[DFT (LDA)] ZrTiPb₂O₆ in #123: volume = 12.8 Å³/atom
[PET-OMAD-S (machine-learned potential)] CuPt-ordered InGaP2 in R3m: volume = 22.7 Å³/atom
[DFT-PBE] BeLaSbO in #129: volume = 20.0 Å³/atom
[PET-MAD-S 1.6 (machine-learned potential)] AlGa₂In₂As₅ in #160, [11̄00] axis strained uniaxially by -1%: volume = 24.9 Å³/atom
[DFT-r2SCAN] BaAl2ZrO6 in P4/mmm: volume = 10.5 Å³/atom
[GFN1-xTB (tight binding)] VTi₄C₅ in #166: volume = 9.4 Å³/atom
[MACE-MPA-0 (machine-learned potential)] Nb₄AsP₃ in #8, +2% equibiaxial strain in (001): volume = 16.4 Å³/atom
[r2SCAN+rVV10] zinc-blende HgSe in #216, +1.2% equibiaxial strain in (111): volume = 29.6 Å³/atom; vs expt.: unstrained HgSe (F-43m): volume = 27.98 Å³/atom (diffraction)
[DFT-PBEsol] TaNb2WC4 in Pmm2, +1.5% biaxial strain in the (001) plane: volume = 11.3 Å³/atom
[DFT-PBEsol] α-Ti in P63/mmc, +1% biaxial strain in the (0001) plane: volume = 16.9 Å³/atom; vs expt.: unstrained Ti (P63/mmc): volume = 17.66 Å³/atom (diffraction)
[DFT-PBEsol] ErZnPb in F-43m, -1.5% biaxial strain in the (001) plane (remark: not the ground state): volume = 24.0 Å³/atom
[MACE-MPA-0 (machine-learned potential)] AgW₃ in #10, +1% equibiaxial strain in (001): volume = 16.3 Å³/atom
[PET-OMat-S (machine-learned potential)] SiWO₅ in #6: volume = 14.2 Å³/atom
[DFT-r2SCAN] simple cubic Sb, at 3 GPa: volume = 28.1 Å³/atom; vs expt.: Sb (Pm-3m) at ambient pressure: volume = 31.55 Å³/atom (diffraction)
[rev-vdW-DF2] ZnSn₂HgO₄ in #99: volume = 16.0 Å³/atom
[MACE-MPA-0 (machine-learned potential)] Sr2BiVO6 in P4/mmm (remark: not the ground state): volume = 14.5 Å³/atom
[DFT-PBEsol] defect chalcopyrite Ga₂CdSe₄ in #82, -2% equibiaxial strain in (001): volume = 24.8 Å³/atom; vs expt.: unstrained Ga2CdSe4 (I-4): volume = 25.28 Å³/atom (diffraction)
[DFT-PBE] VAlZn₄O₈ in #10: volume = 10.5 Å³/atom
[PET-MAD-S 1.6 (machine-learned potential)] kesterite SnZnCu₂S₄, [001] axis strained uniaxially by +0.8%: volume = 19.9 Å³/atom; vs expt.: unstrained SnZnCu2S4 (I-4): volume = 20.02 Å³/atom (293 K, diffraction)
[PET-MAD-S 1.6 (machine-learned potential)] BC₂N in #17, -2.4% equibiaxial strain in (010): volume = 5.6 Å³/atom
[PET-OMat-S (machine-learned potential)] Hf2Mo in P-3m1, at 1 GPa: volume = 20.2 Å³/atom
[PET-OMat-S (machine-learned potential)] Zr₂La₂O₇ in #227, [111] axis strained uniaxially by -1%: volume = 14.5 Å³/atom; vs expt.: unstrained Zr2La2O7 (Fd-3m): volume = 14.35 Å³/atom (diffraction)
[DFT (LDA)] Al₄ZnPt in #97, [001] axis strained uniaxially by -1.6%: volume = 15.4 Å³/atom
[DFT-PBEsol] PbBi2RuO6 in Pmm2, at 8 GPa: volume = 14.2 Å³/atom